Lattice constant a, by material and method

Au2InGa2 (P63/mmc). Calculations give 4.3 Å with PBE and 4.219 Å with r2SCAN. Experiment gives 4.21 Å (single crystal, 293 K, single-crystal X-ray diffraction) and 4.205 Å (powder X-ray diffraction).

CaB6 (Pm-3m). Calculations give 4.141 Å with vdW-DF-cx, 4.139 Å with r2SCAN, 4.129 Å with PBEsol, 4.135 Å with HSE06, 4.148 Å with PBE, 4.134 Å with PBE0, 4.128 Å with AM05 and 4.088 Å with LDA. Experiment gives 4.152 Å, 4.144 Å (CaB6 type) and 4.15 Å (CaB6 type (D21)).

H4AlNF4 (I4/mcm). Calculations give 5.11 Å with PBE+D3(BJ). Measurements give 5.078 Å.

stannite Cu2HgSiTe4. Calculations give 6.152 Å with HSE06, 6.152 Å with r2SCAN, 6.113 Å with PBEsol and 6.223 Å with PBE. Measurements give 6.092 Å (tetragonal).